Simulation summary

Formula & Space group & System & Theory & Remark & Result & measured \\
\hline
cubic ReO3 & Pm-3m, cubic & +1.5% strain along [111], no Poisson relaxation & r²SCAN & - & room-temperature resistivity 6.5 μΩ-cm & unstrained ReO3 (Pm-3m): resistivity 9.2 μΩ cm (295 K) \\
rhombohedral Au3 Pt2 & R-3m, rhombohedral & -2% (0001) biaxial strain & EAM (force field) & - & cell volume per atom 17.1 Å³ per atom & - \\
hexagonal Ir1 Sb1 & P6_3/mmc, hexagonal & - & WC & - & mean density of states in a window of roughly ±0.2 eV centred on E_F 0.489 states/eV per atom; mean carrier speed at the Fermi energy 7.254 10⁵ m/s & - \\
Pd10MgZn & C2/m & - & GGA-PBEsol & - & cell volume per atom 14.5 Å³ per atom & - \\
monoclinic Ge2 Ru1 & C2/m, monoclinic & - & HSE03 & - & cell volume per atom 15.4 Å³ per atom & - \\
tetragonal Ba3 Co1 N2 O1 & P4/mmm, tetragonal & - & SevenNet-0 (machine-learned potential) & - & cell volume per atom 22.0 Å³ per atom & - \\
monoclinic Ba1 O8 Pb1 Ti3 & Cm, monoclinic & - & DFT-LDA & doubtful: it includes the strain energy of another functional's geometry & ΔE_mix vs. C2/m Pb2Ti3O8 and C2/m Ba2Ti3O8 -13.16 meV/atom & - \\
orthorhombic Al9 Nb2 Ti1 & Fmmm, orthorhombic & 7.5 GPa & GGA-PBEsol & without LO-TO splitting & ω_max(Γ) 412 cm-1 & - \\
rhombohedral Se1 Sn1 & R-3m, rhombohedral & - & r2SCAN+rVV10 & - & mass density 5.727 g/cm³; mean nearest-neighbor separation 2.732 Å; unit-cell parameter a 4.050 Å; c 24.21 Å; ⟨d⟩ from the Sn site to its 3 NNs 2.732 Å & Se1 Sn1 (Pnma): density 6.18 g/cm³ (theoretical (fully dense) density) \\
tetragonal Al1 As1 In2 P2 & I-4m2, tetragonal & - & r²SCAN & - & hole effective mass (harmonic mean over directions) 0.208 m0 & - \\
monoclinic Cd1 Te2 Zn1 & Cm, monoclinic & - & HSE & - & ΔH_f -0.60 eV atom⁻¹ & - \\
rhombohedral Hg4 Mg3 Se2 Te5 & R3m, rhombohedral & - & r²SCAN & - & mass density 6.045 g/cm³; mean nearest-neighbor separation 2.738 Å; unit-cell parameter a 4.536 Å; c 77.30 Å; ⟨d⟩ from the Mg site to its 4 NNs 2.745 Å & - \\
BaSrBi10 & C2/m & - & vdW-DF2 & - & mean density of states in a window of roughly ±0.4 eV centred on E_F 0.534 states/eV per atom & - \\
orthorhombic Fe1 Ru1 Ta1 Zn1 & Imm2, orthorhombic & - & GGA-PBEsol & - & mean density of states in a window of roughly ±0.4 eV centred on E_F 0.909 states/eV per atom; spin polarisation near the Fermi level -41.95 %; maximum local spin moment 0.700 μB & - \\
monoclinic Ag1 Cs1 O3 Sn2 & C2, monoclinic & - & MACE-MPA-0 (machine-learned potential) & - & bulk elastic modulus 15 GPa & - \\
cubic C1 Mg1 Ti3 & Pm-3m, cubic & - & r²SCAN & - & ΔH_f -0.42 eV atom⁻¹ & - \\
tetragonal Cu1 Ni1 Sn4 & P4/mmm, tetragonal & applied [110]–[001] shear of +2.4% & rSCAN & - & mean density of states in a window of roughly ±0.2 eV centred on E_F 0.347 states/eV per atom & - \\
ZrTaNb2 & Fm-3m & - & HSE & doubtful: it includes the strain energy of another functional's geometry & ΔH_f 0.12 eV atom⁻¹ & - \\
RbK2ScCl6 & R-3 & - & DFT-LDA & - & calculated electronic band gap 4.05 eV & - \\
WMo3Se8 & P-6m2 & -1.5% uniaxial strain along [11-20] & r2SCAN+D3(BJ) & - & strain-induced change in total energy 2.693 meV/atom; axial stress under uniaxial loading (tensile positive) -2.856 GPa & - \\
Tl2Pb2S3 & C2/m & -2% biaxial strain in the (001) plane & r2SCAN+rVV10 & - & unit-cell parameter a 13.67 Å; b-axis lattice constant 4.062 Å; c 6.908 Å; mass density 8.015 g/cm³; mean nearest-neighbor separation 2.774 Å; shortest Tl nearest-neighbour distance 2.892 Å & - \\
hexagonal GeSb4Te7 & P-3m1, trigonal & +1.6% [1-100] uniaxial strain & HISS & - & calculated electronic band gap 0.53 eV & GeSb4Te7 (amorphous): optical gap 0.5 eV (film, optical transmission) \\
rhombohedral C3 Si4 Sn3 & R3m, rhombohedral & - & r²SCAN & - & unit-cell parameter a 3.653 Å; c 46.49 Å; mass density 4.678 g/cm³; mean nearest-neighbor separation 2.060 Å; shortest Sn nearest-neighbour distance 2.238 Å; distance from Sn to its farthest first-shell neighbor 2.814 Å & - \\
K2SnCd2Te4 & C2/m & - & GGA-PBEsol & - & frequency of the lowest Γ-point optical mode (negative values denote imaginary frequencies) 33.67 cm-1; direction-averaged optical dielectric constant 8.572; n_∞ (orientational average) 2.928 & - \\